Calculated properties

DFT-r2SCAN predicts that Hg1 S4 Y2 [Fd$\bar{3}$m] has a cell volume per atom of 26 Å3/atom.
r2SCAN+rVV10 gives AcAsSe [P21/m] a cell volume per atom of 28 Å3/atom.
DFT-r2SCAN predicts that As3 K11 Nd2 [P$\bar{3}$m1] has a cell volume per atom of 57 Å3/atom.
r2SCAN+rVV10 gives Ba3PtSe5 [P63/mcm] a cell volume per atom of 29 Å3/atom.
r2SCAN+rVV10 predicts that Na4UO5 [I4/m] has a cell volume per atom of 13 Å3/atom.
DFT-HSE06 predicts that Sm4MnFe3O12 [P21/c] has a cell volume per atom of 12 Å3/atom.
DFT-r2SCAN gives LiFePd2 [P4/mmm] a cell volume per atom of 13 Å3/atom.
r2SCAN+rVV10 gives copper hydroxide fluoride [Pc] a cell volume per atom of 9 Å3/atom. When Cu(OH)F (P21/c) is measured, the volume is 9.87 Å³/atom (diffraction).
DFT-r2SCAN gives antifluorite K2ReCl6 [Fm-3m] a cell volume per atom of 27 Å3/atom. Experiment gives it a volume of 26.64 Å³/atom (diffraction).
r2SCAN+rVV10 gives Gd2 Li1 Rb1 S4 [Cmcm] a cell volume per atom of 24 Å3/atom.
DFT-r2SCAN predicts that La1 Se5 U1 [Pmmn] has a cell volume per atom of 24 Å3/atom.
DFT-r2SCAN predicts that Mg4 Pr1 Zn1 [R3m] has a cell volume per atom of 23 Å3/atom.